{"formula": "MgCd2ZnO4", "sg": "P3m1", "xc": "revPBE", "electron effective mass [m_0]": 0.13}
{"formula": "HfSiO4", "sg": "Pc", "xc": "DFT-PBE", "V/N [Å³/atom]": 9.9, "experiment": "HfSiO4 (I41/amd): volume = 10.73 Å³/atom (diffraction)"}
{"formula": "Hf2TiS6", "case": "nanosheet", "xc": "DFT-PBEsol", "lattice parameter a [Å]": 3.528, "b-axis length [Å]": 18.31, "mean nearest-neighbour distance [Å]": 2.467, "separation of the outermost nuclei along the surface normal [Å]": 2.954}
{"formula": "BaSr2Ti3O9", "sg": "P-3m1", "case": "(0001) biaxial strain, ε = +1%", "xc": "SevenNet-0 (machine-learned potential)", "V/N [Å³/atom]": 12.7}
{"formula": "Ta2Nb4C3N3", "sg": "P3m1", "xc": "vdW-DF", "D(E) averaged from about 0.4 eV below to about 0.4 eV above EF [states/eV per atom]": 0.408}
{"formula": "Cr3TaCN3", "sg": "P3m1", "case": "+1.6% [0001] uniaxial strain", "xc": "DFT (r2SCAN)", "remark": "without LO-TO splitting", "ω_max(Γ) [1/cm]": 728}
{"formula": "W2SeTe3", "sg": "P3m1", "xc": "rVV10", "E_f [eV atom⁻¹]": -0.07}
{"formula": "HfTi3O8", "sg": "Cm", "case": "+3.6% shear strain between [001] and [010]", "xc": "PET-OMat-S (machine-learned potential)", "strain-induced change in total energy [meV/atom]": 2.606, "shear component of the stress tensor [GPa]": 1.790}